Computed values

1. CrI2 (P-31m): r2SCAN+rVV10 maximum atomic magnetic moment μ_max 3.97 Bohr magnetons, spontaneous magnetization 0.50 T, modulus of the electron spin polarization P(EF) 100 %, energy of the lowest non-ferromagnetic order relative to the ferromagnetic state 55 meV per magnetic atom [experiment: CrI2 (Cmc21): ordered moment = 2.95 μB (for Cr, 8 K, time-of-flight neutron powder diffraction)]
2. Th3Fe4Si4 (I4/mmm): r2SCAN maximum atomic magnetic moment μ_max 1.28 Bohr magnetons, spontaneous magnetization 0.00 T, modulus of the electron spin polarization P(EF) 0.0 %